At the DFT (PBEsol) level, B1 silver monobromide shows a calculated minimum direct band gap of 2.56 eV. As measured, AgBr (phase not stated) has a smallest direct gap of 4.44 eV (4.2 K, exciton peak plus binding energy, optical absorption).
At the optB86b-vdW level, triclinic thallium antimony disulfide shows a formation energy from the elements of -0.38 eV/atom.
At the DFT (LDA) level, SrFe₁₂O₁₉ (SrM) in P6₃/mmc shows a V/N of 8.8 Å³/atom. As measured, it has a volume of 10.39 Å³/atom (diffraction).
At the revPBE level, hcp elemental magnesium (remark: the same as without the splitting, since it has no polar mode) shows a highest zone-center phonon frequency with LO-TO splitting of 244 cm-1.
According to r²SCAN+D3, CaZn₂ in Imma has a bulk modulus K of 54 GPa.
According to vdW-DF-cx, Ce₂O₃ (cerous oxide) in P3̄m1 has a formation energy from the elements of -3.38 eV/atom. In experiments on it, the formation enthalpy is -1820 kJ/mol, or -3.773 eV/atom (La2O3 type, 298 K).
According to r²SCAN+rVV10, corrected for spin-orbit coupling, β-plumbic oxide in P4₂/mnm has a calculated band-gap energy of 0.00 eV. As measured, it has an optical gap of 1.7 eV (β).
At the LDA, Reuss's bound, as under hydrostatic pressure level, FeOCl (iron(III) oxychloride) in Pmmn shows a bulk modulus K of 38 GPa. Experimentally, FeOCl (Pmmn) has a bulk modulus of 45 GPa (FeOCl type, 6 K, XRD equation of state).
According to PBE0, CdSb (cadmium monoantimonide) in Pbca has a G (polycrystalline average) of 23.1 GPa, an E (polycrystalline average) of 59.5 GPa, a Poisson's ratio (polycrystalline average) of 0.285, a C11 of 71.5 GPa, a C12 of 33.7 GPa and a C13 of 27.1 GPa.
At the rev-vdW-DF2 level, ScF₃ (scandium(III) fluoride) in Pm3̄m shows a calculated minimum direct band gap of 6.73 eV.
At the vdW-DF3-opt2 level, GdSi (gadolinium monosilicide) in Pnma (remark: in its own antiferromagnetic order) shows a net spin moment of 0.00 μB/atom. When it is measured, the saturation moment per atom is 3.65 μB (single crystal, in a saturating field, 4.2 K, pulsed-field magnetization up to 40 T).
According to PBE0, Heusler Ru2TiSn in Fm-3m has a calculated band-gap energy of 1.30 eV.
At the vdW-DF2 level, Ni₃S₄ (trinickel tetrasulfide) in Fd3̄m shows a V/N of 16.7 Å³/atom. In the lab, it shows a volume of 16.05 Å³/atom (diffraction).
At the G0W0 from HSE06 level, Li2SiO3 in Cmc21 (on the r2SCAN structure) shows a calculated minimum direct band gap of 9.80 eV.
At the revPBE level, Ru (elemental ruthenium) shows a bulk modulus K of 302 GPa. Experimentally, it has a bulk modulus of 321 GPa (hexagonal).
At the PBE0 level, CsYZnSe₃ in Cmcm shows a V/N of 30.8 Å³/atom. Measurements on it find a volume of 29.82 Å³/atom (153 K, diffraction).
At the hybrid DFT (HSE06) level, Cr₂(SO₄)₃ (chromium(III) sulphate) in R3̄ (remark: in its own antiferromagnetic order) shows a net spin moment of 0.00 μB/atom.
According to PBE+D3, hexagonal WC in P-6m2 has a bulk modulus K of 402 GPa. As measured, it has a bulk modulus of 384 GPa (multi-anvil XRD equation of state).
At the rev-vdW-DF2 level, gray arsenic shows a C33 of 39.0 GPa, a C44 of 39.0 GPa and a C66 of 44.0 GPa. Experimentally, As (R-3m) has a C33 of 59.1 GPa (α-As), a C44 of 22.5 GPa (single crystal, ultrasonic pulse echo) and a C66 of 50 GPa (single crystal, ultrasonic pulse echo).
According to vdW-DF3-opt2, paraelectric antimony sulphoiodide has a G (polycrystalline average) of 12.5 GPa, an E (polycrystalline average) of 31.6 GPa, a Poisson's ratio (polycrystalline average) of 0.266, a C11 of 34.8 GPa, a C12 of 11.9 GPa and a C13 of 10.3 GPa.
According to rVV10, HfAg in P4/nmm has a unit-cell parameter a of 3.459 angstrom and a unit-cell parameter c of 6.671 angstrom.
At the r²SCAN's gap plus its shift to 300 K, by r²SCAN's harmonic phonons, and in part a learned potential's expansion of a structure that it relaxed and DFT didn't level, wurtzite beryllium monoxide in P6₃mc (at the r2SCAN geometry) shows a calculated band-gap energy of 7.55 eV. As measured, BeO (P63mc) has a band gap of 10.4 eV.
According to r²SCAN+D3, LiYF₄ (lithium yttrium fluoride) in I4₁/a (remark: the highest polar mode's) has a TO phonon frequency at Γ of 464 cm-1.
At the DFT (PBEsol) level, Fe₂MnGa in Fm3̄m shows a V/N of 11.0 Å³/atom.
At the r²SCAN-L level, UN (uranium(III) nitride) in Fm3̄m shows a formation energy from the elements of -1.55 eV/atom. Experimentally, it has a formation enthalpy of -68.5 kcal/mol (rock-salt (B1), 298 K).
According to r²SCAN-L, TaPt₃ in P2₁/m has a V/N of 15.9 Å³/atom. Experimentally, TaPt3 (P21/m) has a volume of 15.35 Å³/atom (diffraction).
At the RPBE level, full-Heusler Co₂TiSi shows a V/N of 12.2 Å³/atom.
At the optB88-vdW level, antifluorite Rb2O in Fm-3m shows a calculated minimum direct band gap of 2.01 eV.
At the revPBE+D3 level, chloropyromorphite (lead chloride phosphate) (remark: of the electrons alone, at long wavelengths) shows a refractive index (RI) of 2.09 and a refractive index anisotropy (Δn) of 0.00363. In the lab, Pb5(PO4)3Cl (P63/m) shows a refractive index of 2.058 (pyromorphite, at 589 nm) and a size of the birefringence of 0.008 (pyromorphite, single crystal, at 589 nm).
According to BLYP, under hydrostatic pressure, tetragonal barium tungsten oxide has a bulk modulus K of 52 GPa. Measurements on BaWO4 (I41/a) find a bulk modulus of 52 GPa (scheelite, 300 K, powder x-ray diffraction under pressure).
At the vdW-DF2 level, TiOBr in Pmmn shows a V/N of 20.2 Å³/atom. In the lab, it shows a volume of 18.77 Å³/atom (diffraction).
According to r²SCAN+rVV10, B1 calcium monoselenide has a highest zone-center phonon frequency with LO-TO splitting of 268 cm-1 and a longitudinal optical phonon frequency at the Γ point of 268 cm-1. As measured, it has a zone-centre LO phonon of 220 cm⁻¹.